Calculated properties

trigonal CaGaGeH (11-20) surface (No. 156), thickness t = 10.4 Å / LDA / computed band gap 0.51 eV
orthorhombic CoNi2Al2 (No. 44) / EAM (force field) (remark: doubtful: it relaxed to a cell whose proportions differ from the given one's by over 8%; without LO-TO splitting) / highest zone-center phonon frequency 439 cm⁻¹
tetragonal FePt2Co (No. 123), Cu_Fe center, sublattice concentration 1/8 / SevenNet-l3i5 (machine-learned potential) / substitution energy 0.14 eV
hexagonal Ga2TeSe (No. 186), V_Te⁰ center, cell size N_atoms = 32 / HSE06@PBE / computed widest gap near the Fermi level 0.506 eV / computed gap between filled and empty levels 0.506 eV [experimental value: GaTe0.5Se0.5 (alloy, monoclinic, C2/m): band gap = 1.8 eV (nanostructure, photoluminescence)]